Calculated properties

According to HSEsol, Hf3ZrPd6Ag2 intermetallic (space group I4mm) has a cell volume per atom of 16.9 Å³ per atom.
At the r2SCAN+SOC level, Ta4ZrNbW2Co4 (space group Amm2) shows an average DOS within approximately ±0.4 eV of the Fermi level of 0.874 states/eV per atom.
According to optB88-vdW, Fe5Ni intermetallic (space group P4/mmm) (remark: not the ground state) has an average DOS within approximately ±0.2 eV of the Fermi level of 0.902 states/eV per atom, a spin polarisation in the vicinity of the Fermi level of -20.44 % and a maximum local spin moment of 2.421 μ_B.
According to DFT-LDA, M'-type YTaO4 has a calculated band-gap energy of 3.97 eV. Experiment gives it an optical gap of 5.1 eV (at an unstated temperature, from absorption and luminescence, on a powder).
At the DFT (PBEsol) level, CePdSb (space group P63/mmc) shows a magnetic moment per atom of 0.33 Bohr magnetons per atom. In experiments on CePdSb (phase not stated), the saturation moment per atom is 0.4 μB.
According to DFT (r2SCAN), Cs2CaCd2Se4 (cesium calcium cadmium selenide) (space group C2/m) (under biaxial strain of -3% in the (010) plane) has a cell volume per atom of 31.2 Å³ per atom.
At the DFT (r2SCAN) level, MgYScNi2 intermetallic (space group I-4m2) shows a softest optical mode frequency at q = 0 (negative if unstable) of 92.18 cm⁻¹.
At the DFT (r2SCAN) level, Al4Si4AsP3 (space group Cm) shows a formation energy from the elements of -0.42 eV/atom.
According to DFT-LDA, In4NP2Bi (space group P3m1) has a calculated band-gap energy of 0.00 eV.
At the hybrid DFT (HSE06) level, V9Ti2Re (space group Cmmm) (+3% biaxial strain in the (010) plane) shows a cell volume per atom of 14.0 Å³ per atom.
At the DFT (PBEsol) level, Bi2GaO4F (space group C2/m) shows a static dielectric constant κ of 58.1.
According to DFT (r2SCAN), Mg2Zn2S3Se (space group P3m1) has a cell volume per atom of 22.0 Å³ per atom.
At the hybrid DFT (HSE06) level, Sc2Ag3 (space group I4/mmm) (at 5 GPa) shows an average DOS within approximately ±0.2 eV of the Fermi level of 0.463 states/eV per atom.
At the BLYP level, KLiSe (space group P-6m2) shows a formation energy from the elements of -1.30 eV/atom.
At the DFT (r2SCAN) level, Ti5GaAl4 intermetallic (space group P4/mmm) shows a ρ(300 K) of 17.4 μΩ·cm.
According to BLYP, c-BP (under biaxial strain of -2% in the (110) plane) has a cell volume per atom of 11.8 Å³ per atom. In experiments on unstrained BP (F-43m), the volume is 11.77 Å³/atom (diffraction).
According to OFR2, SrNiGa3 (space group I4mm) has an average DOS within approximately ±0.2 eV of the Fermi level of 0.480 states/eV per atom.
According to DFT (PBEsol), FeB-type HfSi has a cell volume per atom of 16.7 Å³ per atom. In experiments on it, the volume is 16.97 Å³/atom (diffraction).
According to PBEsol+DMFT, TiW3CN3 (space group P-6m2) has a largest local d moment surviving at long times in the paramagnet of 0.000 μ_B, a largest instantaneous d-shell magnetic moment of 1.429 μ_B and a quasiparticle mass renormalization of 1.017.
According to DFT (r2SCAN), BeHgZn2S4 (beryllium mercury zinc sulfide) (space group R3m) has a calculated band-gap energy of 1.42 eV.
At the rSCAN level, BaMg2PAs (space group P3m1) (remark: doubtful: it includes the strain energy of another functional's geometry) shows a formation energy from the elements of -1.13 eV/atom.
At the HSEsol level, Ti (space group P6/mmm) shows an average DOS within approximately ±0.2 eV of the Fermi level of 0.483 states/eV per atom and a ⟨v_F⟩ of 2.444 10⁵ m/s.
At the DFT (PBEsol) level, Ga4AlN3As2 (space group Imm2) shows a softest optical mode frequency at q = 0 (negative if unstable) of 67.50 cm⁻¹.
At the hybrid DFT (HSE06) level, β-HfMo2O8 (under biaxial strain of +1% in the (001) plane) shows a calculated band-gap energy of 4.34 eV.